trigonal MoHg7SbP12 (P-3, #147)
functional: hybrid DFT (HSE06)
calculated VBM–CBM gap: 0.14 eV

BeGe20Si10N40 (Pm)
functional: DD-r2SCANH with spin-orbit coupling
calculated VBM–CBM gap: 4.69 eV

tetragonal Li2La3AlTa2O12 (I41/acd, #142)
functional: hybrid DFT (HSE06)
calculated VBM–CBM gap: 5.79 eV

triclinic Ca2Pd5O12 (P-1, #2)
functional: DFT (r2SCAN)
calculated VBM–CBM gap: 1.22 eV

monoclinic Na20Ag3BiGe8Se28 (P2, #3)
functional: HSEsol
calculated VBM–CBM gap: 1.00 eV

tetragonal Cs2YCuP2 (P-4m2, #115)
functional: hybrid DFT (HSE06)
calculated VBM–CBM gap: 1.90 eV

orthorhombic silver metasilicate (P212121, #19)
functional: hybrid DFT (HSE06)
calculated VBM–CBM gap: 2.03 eV

rhombohedral Hf5Pt2Cu3In3Sn2 (R3m, #160)
functional: hybrid DFT (HSE06)
calculated VBM–CBM gap: 0.35 eV

monoclinic Zr2Be4H3 (Pm, #6)
functional: DFT (r2SCAN)
calculated VBM–CBM gap: 0.00 eV

trigonal Ca4Bi2O9 (P-3c1, #165)
functional: G0W0 with spin-orbit coupling
calculated VBM–CBM gap: 3.62 eV

rhombohedral Si3C3H (R-3m, #166)
functional: hybrid DFT (HSE06)
calculated VBM–CBM gap: 2.01 eV

orthorhombic lanthanum vanadate (Cmce, #64)
functional: DFT (r2SCAN)
calculated VBM–CBM gap: 3.50 eV
expt.: LaVO4 (monoclinic monazite, P21/c): band gap 3.5 eV (powder)

MgInO(PO4) (Pnnm)
functional: hybrid DFT (HSE06)
calculated VBM–CBM gap: 4.39 eV

tetragonal Lu3Mg2Ga2TaO12 (I41/a, #88)
functional: DFT (r2SCAN)
calculated VBM–CBM gap: 4.28 eV

triclinic Ca8Mn15BeP16 (P1, #1)
functional: hybrid DFT (HSE06)
calculated VBM–CBM gap: 1.26 eV

tetragonal Li2MgC3 (P-4n2, #118)
functional: DFT (r2SCAN)
calculated VBM–CBM gap: 1.83 eV